{"compound": "molybdenum nickel silicide (Mo9NiSi6)", "space_group": "I-42m", "system": "(321) surface plane, spin polarization neglected", "method": "r2SCAN", "surface energy σ [J/m²]": 2.44}
{"compound": "SiTe", "space_group": "C2/m", "method": "r2SCAN+rVV10", "net magnetization [μB/atom]": 0.00}
{"compound": "CdZnSi2As4", "space_group": "I-4", "method": "the study of doping limits (r2SCAN, against HSE06's band edges)", "EC − EF at the n-type doping limit [eV]": 0.40, "p-type doping limit relative to the valence band maximum [eV]": -0.09, "lesser of the p-type doping limit above EV and the n-type doping limit below EC [eV]": -0.09}
{"compound": "rubidium uranium bromide (RbUBr6)", "space_group": "R-3", "system": "(11-20) surface plane", "method": "the study of adsorption in HSE06+D4 (starting from r2SCAN+rVV10's structures)", "HSE06-D4 adsorption energy of CO [eV]": -0.17}
{"compound": "Sr2Mg5Ag5", "space_group": "Pmmm", "method": "r2SCAN+rVV10", "volumetric mass density [g cm⁻³]": 5.00, "energy relative to the most stable decomposition products [meV atom⁻¹]": 23, "cohesive energy [eV per atom]": 2.58, "D(EF) [per eV per atom]": 0.48}
{"compound": "orthorhombic LiMgN", "method": "r2SCAN", "shear modulus G [GPa]": 87, "modulus of elasticity [GPa]": 203}
{"compound": "Sm2(CN2)3", "space_group": "C2/m", "method": "r2SCAN", "shear modulus G [GPa]": 40, "modulus of elasticity [GPa]": 107}
{"compound": "chromium fluoride (Cr2F5)", "space_group": "C2/c", "method": "HSE06", "calculated minimum direct band gap [eV]": 2.58}
{"compound": "sodium zinc oxide (Na2ZnO2)", "space_group": "P2_1/c", "system": "(11-1) surface plane", "method": "r2SCAN", "surface energy σ [J/m²]": 0.69}
{"compound": "potassium holmium sulfide (KHoS2)", "space_group": "R-3m", "method": "HSE06", "remark": "4f levels left out", "calculated VBM–CBM gap [eV]": 3.27}
{"compound": "Sr2VCl6", "space_group": "P321", "method": "HSE06", "calculated VBM–CBM gap [eV]": 4.45}
{"compound": "Hf4AlC2N", "space_group": "P63mc", "method": "r2SCAN", "V/N [Å3/atom]": 14.2}
{"compound": "yttrium indium oxide (Y3InO6)", "space_group": "R-3", "system": "Ho_Y center", "method": "the study of a defect in DD-RSH-CAM (with r2SCAN's lattice and size correction)", "DD-RSH-CAM donor ionization energy [eV]": 5.22}
{"compound": "TlLa(CO3)2", "space_group": "C2/c", "method": "r2SCAN+rVV10", "volumetric mass density [g cm⁻³]": 5.27, "energy relative to the most stable decomposition products [meV atom⁻¹]": -4, "cohesive energy [eV per atom]": 6.02}
{"compound": "hexagonal BaF2", "method": "r2SCAN", "formation energy [eV per atom]": -4.10, "experimental value": "BaF2 (Fm-3m): formation enthalpy = -1207.1 kJ/mol (298 K)"}
{"compound": "BaCuSeF (101) surface", "space_group": "P4/nmm", "method": "r2SCAN+rVV10", "surface energy σ [J/m²]": 0.63}
{"compound": "Cu-Al compound Cu24Al5", "space_group": "I-43m", "system": "(211) surface plane", "method": "r2SCAN", "surface energy σ [J/m²]": 1.67}
{"compound": "MnIrSi", "space_group": "Pnma", "system": "(100) surface", "method": "r2SCAN", "work function Φ [eV]": 3.82}
{"compound": "Hg2SnSiAs4 (103) surface", "space_group": "I-4", "method": "r2SCAN+rVV10", "surface energy σ [J/m²]": 0.66}
{"compound": "CaTaO2N", "space_group": "Pmc2_1", "method": "HSE06", "V/N [Å3/atom]": 12.3}
{"compound": "tau4-FeAl3Si2", "space_group": "Pbcn", "system": "temperature: 1600", "method": "PET-MAD, by classical dynamics at 300 K", "linear thermal expansivity at 300 K by molecular dynamics using a universal machine-learned force field [ppm/K]": 12.5}
{"compound": "AgZnInTe3", "space_group": "C2221", "method": "G0W0 with spin-orbit coupling", "calculated VBM–CBM gap [eV]": 1.16}
{"compound": "manganese chromium sulfide (MnCr2S4)", "space_group": "C2/m", "method": "r2SCAN+rVV10", "net magnetization [μB/atom]": 0.00, "experimental value": "MnCr2S4 (Fd-3m): saturation moment per atom = 0.1857 μB (powder, 4.2 K, magnetisation)"}
{"compound": "RhNbO4", "space_group": "I41md", "method": "r2SCAN", "V/N [Å3/atom]": 11.2}